Calculated properties

crystal, symmetry, system, theory, remark, result, observed
Sn2GeSi, P3m1, -, GFN1-xTB (tight binding), -, shear modulus (Hill average) 21.81 GPa; Young's modulus (Hill average) 58.86 GPa; elastic constant C11 95.54 GPa; elastic constant C12 49.85 GPa; elastic constant C13 46.66 GPa; elastic constant C33 110.0 GPa, -
Ni2CoFe2, I4mm, -, MACE-MPA-0 (machine-learned potential), -, shear modulus (Hill average) 63.79 GPa; Young's modulus (Hill average) 169.7 GPa; elastic constant C11 288.8 GPa; elastic constant C12 53.15 GPa; elastic constant C13 151.1 GPa; elastic constant C33 212.0 GPa, -
InScYN3, P-3m1, P-3m1 order with 33% unlike pairs, PET-OMat-S (machine-learned potential), -, shear modulus (Hill average) 95.35 GPa; Young's modulus (Hill average) 239.4 GPa; highest zone-centre vibration of the computed cell 580.0 cm⁻¹; energy relative to the P3m1 order 0.062 meV/atom; Poisson's ratio (Hill average) 0.255; longitudinal speed of sound in a polycrystal 6.865 km/s, -
wurtzite zinc oxide, -, -, PBE+D3(BJ), -, shear modulus (Hill average) 38.97 GPa; Young's modulus (Hill average) 106.8 GPa; energy relative to the zinc blende structure -6.39 meV/atom; Poisson's ratio (Hill average) 0.370; longitudinal speed of sound in a polycrystal 5.811 km/s, "shear modulus = 46 GPa (wurtzite, single crystal, average computed from measured stiffnesses), Young's modulus = 125 GPa (ceramic, approximate, extrapolated to zero porosity, ultrasonic velocity), Poisson's ratio = 0.35 (wurtzite, Voigt average from measured single-crystal stiffnesses), longitudinal speed of sound = 6.4 km/s (300 K)"
InGaSb2, Cm, -, PET-MAD-S 1.6 (machine-learned potential), -, shear modulus (Hill average) 23.49 GPa; Young's modulus (Hill average) 60.45 GPa, -
rutile SnO2, P42/mnm, -, DFT-PBE, -, shear modulus (Hill average) 82.88 GPa; Young's modulus (Hill average) 214.1 GPa; elastic constant C11 206.6 GPa; elastic constant C13 127.3 GPa; elastic constant C33 374.8 GPa; elastic constant C44 84.17 GPa, "shear modulus = 101.8 GPa (single crystal, average of measured elastic constants), Young's modulus = 262 GPa (single crystal, Voigt-Reuss-Hill average of ultrasonic elastic constants), C11 = 261.7 GPa (single crystal), C13 = 156 GPa (single crystal, ultrasonic pulse superposition), C33 = 449 GPa (single crystal, ultrasonic pulse superposition), C44 = 103.1 GPa (cassiterite (rutile structure), 298 K)"
In5N2Sb2As, C2, -, PET-MAD-S 1.6 (machine-learned potential), -, shear modulus (Hill average) 29.90 GPa; Young's modulus (Hill average) 78.44 GPa; Poisson's ratio (Hill average) 0.312; longitudinal speed of sound in a polycrystal 4.167 km/s; transverse speed of sound in a polycrystal 2.179 km/s; elastic Debye temperature 250.7 K, -
AgLi4Br5, I4/mmm, -, PET-MAD-S 1.6 (machine-learned potential), -, shear modulus (Hill average) 16.04 GPa; Young's modulus (Hill average) 41.35 GPa; elastic constant C11 54.86 GPa; elastic constant C12 22.64 GPa; elastic constant C13 21.47 GPa; elastic constant C33 52.74 GPa, -
Ba2ScTaO6, P4/mmm, P4/mmm order with 67% unlike pairs, MACE-MPA-0+D3(BJ) (machine-learned potential), -, shear modulus (Hill average) 96.76 GPa; Young's modulus (Hill average) 239.2 GPa; highest zone-centre vibration of the computed cell 796.7 cm⁻¹; energy relative to the Pmm2 order -30.59 meV/atom; Poisson's ratio (Hill average) 0.236; longitudinal speed of sound in a polycrystal 6.324 km/s, -
TaLi2PO6, P4/m, -, SevenNet-l3i5 (machine-learned potential), -, shear modulus (Hill average) 122.1 GPa; Young's modulus (Hill average) 295.1 GPa; elastic constant C11 308.3 GPa; elastic constant C12 124.3 GPa; elastic constant C13 55.11 GPa; elastic constant C33 436.0 GPa, -
TaRbF3, Pm-3m, -, MACE-MPA-0 (machine-learned potential), -, shear modulus (Hill average) 34.43 GPa; Young's modulus (Hill average) 89.55 GPa; elastic constant C11 142.4 GPa; elastic constant C12 41.05 GPa; elastic constant C44 26.46 GPa; highest zone-centre vibration of the computed cell 525.0 cm⁻¹, -
zinc-blende gallium phosphide, -, -, DFT (LDA), -, shear modulus (Hill average) 56.39 GPa; Young's modulus (Hill average) 139.9 GPa; elastic constant C11 142.8 GPa; elastic constant C12 63.49 GPa; elastic constant C44 71.38 GPa, "shear modulus = 56.5 GPa, Young's modulus = 139 GPa (polycrystal, 298 K), C11 = 141.2 GPa (cubic ZnS structure), C12 = 62.53 GPa (zincblende, single crystal, 300 K, n-type, 1-8e16 cm-3), C44 = 70.33 GPa (single crystal, 300 K)"
Zn4SnSiO8, I-4, -, rigid-ion Morse (force field), -, shear modulus (Hill average) 33.08 GPa; Young's modulus (Hill average) 90.96 GPa; elastic constant C11 139.4 GPa; elastic constant C12 100.3 GPa; elastic constant C13 115.1 GPa; elastic constant C33 163.8 GPa, -
wurtzite AlSb, P63mc, on the lattice of GaSb, MACE-MPA-0 (machine-learned potential), -, shear modulus (Hill average) 24.32 GPa; Young's modulus (Hill average) 63.40 GPa; elastic constant C11 88.02 GPa; elastic constant C12 41.45 GPa; elastic constant C13 32.77 GPa; elastic constant C33 93.50 GPa, "unstrained AlSb (F-43m): shear modulus = 31.9 GPa; unstrained AlSb (zincblende, F-43m): Young's modulus = 79.4 GPa (isotropic polycrystal average)"
MnLiKS2, I-4m2, -, DFT-PBEsol, not the ground state, shear modulus (Hill average) 14.62 GPa; Young's modulus (Hill average) 37.75 GPa; elastic constant C11 71.54 GPa; elastic constant C12 13.17 GPa; elastic constant C13 14.60 GPa; elastic constant C33 47.50 GPa, -
Ti4O7Te, Pmm2, -, MACE-MPA-0 (machine-learned potential), -, shear modulus (Hill average) 26.88 GPa; Young's modulus (Hill average) 70.65 GPa; Poisson's ratio (Hill average) 0.314; longitudinal speed of sound in a polycrystal 4.843 km/s; transverse speed of sound in a polycrystal 2.521 km/s; elastic Debye temperature 347.6 K, -